DFT results

r2SCAN gives cubic LaTiO₃ an electronic density of states near the Fermi level (within about 0.2 eV) of 0.398 states/eV per atom. PBE+D3(BJ) predicts that trigonal ordered In₀.₇₅Ga₀.₂₅Se (space group P3m1, #156) (under uniaxial strain of +1% in the [0001] direction) has a volume per atom of 28.4 Å³ per atom. PBE predicts that α-Sn (space group Fd3̄m, #227) (under uniaxial strain of -1.6% in the [001] direction) has a softest optical mode frequency at q = 0 (negative if unstable) of 173.6 cm^-1. As measured, PbTiO3 (P4mm) has a volume of 12.63 Å³/atom (diffraction). PBE gives cubic PbTiO3 (space group Pm-3m) (started as Pm-3m) a volume per atom of 12.5 Å³ per atom. PBE gives SnSi5Ge6 (space group C2) a computed lowest direct band-gap energy E_dir of 0.619 eV. r2SCAN gives tetragonal NaBiSe₂ (space group P4/mmm, #123) a computed energy band gap of 0.00 eV. vdW-DF-cx gives monoclinic ordered AlTe₀.₂₅Se₀.₃₇₅S₀.₃₇₅ (space group Cm, #8) a computed lowest direct band-gap energy E_dir of 1.238 eV. LDA predicts that monoclinic SnSSe (space group C2, #5) has a ΔHf of -0.39 eV per atom. PBE+U predicts that trigonal Li₃AgCr₂F₁₂ (space group P3̄, #147) has a maximum local spin moment of 2.060 Bohr magnetons. CHGNet 0.3.0 (machine-learned potential) gives monoclinic PtPdGeSi (space group P2₁/m, #11) a volume per atom of 16.2 Å³ per atom. Experimentally, La (phase not stated) has a band gap of 0 eV (a metal, no gap). PBE predicts that hcp La (space group P6₃/mmc, #194) has a computed energy band gap of 0.00 eV. PET-OMat-S+D3(BJ) (machine-learned potential) predicts that monoclinic Cs₂BiVO₄ (space group C2, #5) has a softest optical mode frequency at q = 0 (negative if unstable) of 50.77 cm^-1.